formula, space group, functional, remark, result, experiment
Ir6OsMn6, I4/mmm, DFT (r2SCAN), -, maximum local moment m_max 3.60 Bohr magnetons; magnetisation μ_0M 0.00 T; magnitude of the spin polarisation of the Fermi-level density of states 0.0 %; ferromagnetic stabilization energy relative to the lowest competing magnetic order -375 meV per magnetic atom, -
CoCuLa2O6, R-3, r²SCAN+rVV10, -, maximum local moment m_max 2.49 Bohr magnetons, -
MoNbF8, Cmmm, DFT (r2SCAN), -, maximum local moment m_max 1.44 Bohr magnetons; magnetisation μ_0M 0.00 T; ferromagnetic stabilization energy relative to the lowest competing magnetic order -4.2 meV per magnetic atom, -
MnK2P, P4/nmm, DFT (r2SCAN), -, maximum local moment m_max 3.77 Bohr magnetons; magnetisation μ_0M 0.00 T; magnitude of the spin polarisation of the Fermi-level density of states 0.0 %; ferromagnetic stabilization energy relative to the lowest competing magnetic order -404 meV per magnetic atom, -
KTaVCl7, P42/mmc, r²SCAN+rVV10, -, maximum local moment m_max 2.34 Bohr magnetons; magnetisation μ_0M 0.00 T; ferromagnetic stabilization energy relative to the lowest competing magnetic order -40 meV per magnetic atom, -
FeHPO4, P2_1, r²SCAN+U+rVV10, -, maximum local moment m_max 3.37 Bohr magnetons; magnetisation μ_0M 0.00 T; ferromagnetic stabilization energy relative to the lowest competing magnetic order -10 meV per magnetic atom, -
paramelaconite (Cu4O3), -, r²SCAN+rVV10, -, maximum local moment m_max 0.58 Bohr magnetons; magnetisation μ_0M 0.00 T; ferromagnetic stabilization energy relative to the lowest competing magnetic order -31 meV per magnetic atom, "ordered moment 0.46 μB (single crystal, for Cu, single-crystal neutron diffraction)"
NiKF4, P2_1/c, r²SCAN+rVV10, -, maximum local moment m_max 0.90 Bohr magnetons; magnetisation μ_0M 0.15 T; ferromagnetic stabilization energy relative to the lowest competing magnetic order 0.0 meV per magnetic atom, -
CoNiGe, P63/mmc, DFT (r2SCAN), -, maximum local moment m_max 1.56 Bohr magnetons; magnetisation μ_0M 0.00 T; magnitude of the spin polarisation of the Fermi-level density of states 0.0 %; ferromagnetic stabilization energy relative to the lowest competing magnetic order -69 meV per magnetic atom, -
YNi5, F-43m, DFT (PBE), -, maximum local moment m_max 0.58 Bohr magnetons; magnetisation μ_0M 0.24 T; magnitude of the spin polarisation of the Fermi-level density of states 40 %; ferromagnetic stabilization energy relative to the lowest competing magnetic order 3 meV per magnetic atom, -
MnCaGe, P4/nmm, DFT (r2SCAN), -, maximum local moment m_max 3.91 Bohr magnetons; magnetisation μ_0M 0.00 T; ferromagnetic stabilization energy relative to the lowest competing magnetic order -321.3 meV per magnetic atom, "ordered moment 3.34 μB (powder, for Mn, neutron diffraction)"
TiCr2O6, P4_2/mnm, r²SCAN+U, -, maximum local moment m_max 1.88 Bohr magnetons; magnetisation μ_0M 0.53 T; magnitude of the spin polarisation of the Fermi-level density of states 100 %; ferromagnetic stabilization energy relative to the lowest competing magnetic order 52 meV per magnetic atom, -
Ta2EuKO6, Fm-3m, DFT (r2SCAN), -, maximum local moment m_max 6.82 Bohr magnetons; magnetisation μ_0M 0.64 T; magnitude of the spin polarisation of the Fermi-level density of states 11 %; ferromagnetic stabilization energy relative to the lowest competing magnetic order 1 meV per magnetic atom, -
Cr2CsF6, C2/m, r²SCAN+U, the magnetic order is undecided, maximum local moment m_max 3.11 Bohr magnetons; magnetisation μ_0M 0.32 T; ferromagnetic stabilization energy relative to the lowest competing magnetic order -1 meV per magnetic atom, -
IrEuGe3, I4mm, DFT (r2SCAN), -, maximum local moment m_max 6.75 Bohr magnetons; magnetisation μ_0M 0.00 T; magnitude of the spin polarisation of the Fermi-level density of states 0.0 %; ferromagnetic stabilization energy relative to the lowest competing magnetic order -8 meV per magnetic atom, "saturation moment per atom 1.4 μB (single crystal, in a saturating field, high-field magnetization)"
Cu4LaBaO8, I-4, DFT (r2SCAN), -, maximum local moment m_max 0.17 Bohr magnetons; magnetisation μ_0M 0.07 T; magnitude of the spin polarisation of the Fermi-level density of states 100 %; ferromagnetic stabilization energy relative to the lowest competing magnetic order 6 meV per magnetic atom, -
CuFeBr4, P-42c, r²SCAN+U+rVV10, -, maximum local moment m_max 3.83 Bohr magnetons; magnetisation μ_0M 0.00 T; ferromagnetic stabilization energy relative to the lowest competing magnetic order -8.1 meV per magnetic atom, -
manganese dioxide (MnO2), Pnnm, r²SCAN+U, -, maximum local moment m_max 2.70 Bohr magnetons; magnetisation μ_0M 0.00 T; ferromagnetic stabilization energy relative to the lowest competing magnetic order -15 meV per magnetic atom, MnO2 (P42/mnm): ordered moment 2.34 μB (for Mn)
ScRbCl3, Pnma, DFT (r2SCAN), -, maximum local moment m_max 0.62 Bohr magnetons; magnetisation μ_0M 0.00 T; magnitude of the spin polarisation of the Fermi-level density of states 0.0 %; ferromagnetic stabilization energy relative to the lowest competing magnetic order -5.5 meV per magnetic atom, -
Mn2GdNa3O6, P-1, r²SCAN+U+rVV10, -, maximum local moment m_max 6.82 Bohr magnetons; magnetisation μ_0M 0.00 T; ferromagnetic stabilization energy relative to the lowest competing magnetic order -25 meV per magnetic atom, -
iron oxyhydroxide (FeO(OH)), Pm, r²SCAN+U, the magnetic order is undecided, maximum local moment m_max 3.92 Bohr magnetons; magnetisation μ_0M 0.00 T; ferromagnetic stabilization energy relative to the lowest competing magnetic order -158 meV per magnetic atom, "FeO(OH) (α (goethite), Pnma): ordered moment 4 μB (for Fe); FeO(OH) (goethite, Pnma): saturation magnetisation 0.0025 T (weak parasitic ferromagnetism, approximate)"
In2CaBa4Sb, I4/mcm, DFT (PBEsol), -, maximum local moment m_max 0.03 Bohr magnetons; magnetisation μ_0M 0.02 T; magnitude of the spin polarisation of the Fermi-level density of states 2 %, -
Fe6BC, P2_1/m, DFT (r2SCAN), -, maximum local moment m_max 2.70 Bohr magnetons; magnetisation μ_0M 2.11 T; magnitude of the spin polarisation of the Fermi-level density of states 35 %; ferromagnetic stabilization energy relative to the lowest competing magnetic order 70 meV per magnetic atom, -
CdMnO3, R-3, r²SCAN+U, -, maximum local moment m_max 2.68 Bohr magnetons; magnetisation μ_0M 0.62 T; ferromagnetic stabilization energy relative to the lowest competing magnetic order 2.4 meV per magnetic atom, -
NiBa2SbO6, R-3m, DFT (r2SCAN), -, maximum local moment m_max 1.67 Bohr magnetons; magnetisation μ_0M 0.00 T; ferromagnetic stabilization energy relative to the lowest competing magnetic order -15 meV per magnetic atom, -
CrSrSiO4, C2/c, DFT (r2SCAN), -, maximum local moment m_max 2.97 Bohr magnetons; magnetisation μ_0M 0.00 T; ferromagnetic stabilization energy relative to the lowest competing magnetic order -21 meV per magnetic atom, -
Co7Si, Im-3m, DFT (r2SCAN), -, maximum local moment m_max 2.09 Bohr magnetons; magnetisation μ_0M 1.71 T; magnitude of the spin polarisation of the Fermi-level density of states 57 %; ferromagnetic stabilization energy relative to the lowest competing magnetic order 128 meV per magnetic atom, -
perovskite copper selenite, -, DFT (r2SCAN), -, maximum local moment m_max 0.66 Bohr magnetons; magnetisation μ_0M 0.20 T, "saturation moment per atom 0.16 μB (powder, SQUID magnetometry in 1 T); CuSeO3 (monoclinic, P21/c): ordered moment 0.46 μB (for Cu, 1.5 K, neutron diffraction)"
spinel magnesium chromite, -, DFT (PBE), -, maximum local moment m_max 2.35 Bohr magnetons; magnetisation μ_0M 0.00 T; ferromagnetic stabilization energy relative to the lowest competing magnetic order -67 meV per magnetic atom, "ordered moment 2.2 μB (spinel, for Cr)"
InTi2Cl6, C2/m, r²SCAN+U+rVV10, the magnetic order is undecided, maximum local moment m_max 1.19 Bohr magnetons; magnetisation μ_0M 0.00 T; ferromagnetic stabilization energy relative to the lowest competing magnetic order 0.0 meV per magnetic atom, -
MnNaF5, P2_1, r²SCAN+U, the magnetic order is undecided, maximum local moment m_max 2.43 Bohr magnetons; magnetisation μ_0M 0.38 T; ferromagnetic stabilization energy relative to the lowest competing magnetic order 0.0 meV per magnetic atom, -
Fe8O9, R-3, r²SCAN+U, -, maximum local moment m_max 3.97 Bohr magnetons; magnetisation μ_0M 0.00 T; ferromagnetic stabilization energy relative to the lowest competing magnetic order -72 meV per magnetic atom, -